Computed values

Sc2TeO6 (space group P321) / HSE06+D3 / mean atomic volume 11.5 Å³/atom
Sn₂Pd₃Li₂ (space group R3m, rhombohedral) / r²SCAN+rVV10 / mean atomic volume 16.9 Å³/atom
CdS (space group P63mc) / r2SCAN meta-GGA / mean atomic volume 25.4 Å³/atom [measured: CdS (F-43m): volume 24.81 Å³/atom (diffraction)]
ordered PtSe₀.₂₅S₀.₇₅ (space group P-4m2, tetragonal) / r2SCAN meta-GGA / mean atomic volume 19.4 Å³/atom
ZnW₅₆Ti₈ (space group R3m, rhombohedral), no spin / r2SCAN meta-GGA / mean atomic volume 15.9 Å³/atom
BiAuO2 (space group Cmcm) / HSE06 hybrid DFT / mean atomic volume 20.3 Å³/atom
SnCs₂S₃ (space group C2/m, monoclinic) / PBE0 / mean atomic volume 37.8 Å³/atom
Bi₂WO₁₀Te₂ (space group C2/c, monoclinic) / HSE06+D3 / mean atomic volume 14.0 Å³/atom
Al₂Pt₂La (space group P4/nmm, tetragonal) / DFT (PBEsol) / mean atomic volume 19.1 Å³/atom
AuKO (space group I4/mmm, tetragonal) / r²SCAN+rVV10 / mean atomic volume 21.1 Å³/atom
Sn₃Te₄ (space group R-3m, rhombohedral) / r²SCANh / mean atomic volume 32.6 Å³/atom
ScCuBa₂O₄ (space group P4/mmm, tetragonal) / r²SCAN+U+rVV10 / mean atomic volume 16.8 Å³/atom
Tl₂Nd₅Te₂ (space group Cmce, orthorhombic) / r²SCAN+rVV10 / mean atomic volume 31.0 Å³/atom
Sc6SiS4 (space group Cmcm) / r2SCAN meta-GGA / mean atomic volume 18.6 Å³/atom
AcAgOSe (space group P4/nmm) / HSE06 hybrid DFT / mean atomic volume 21.4 Å³/atom
HfZr4N4 (space group I4/m) / r²SCAN+rVV10 / mean atomic volume 13.2 Å³/atom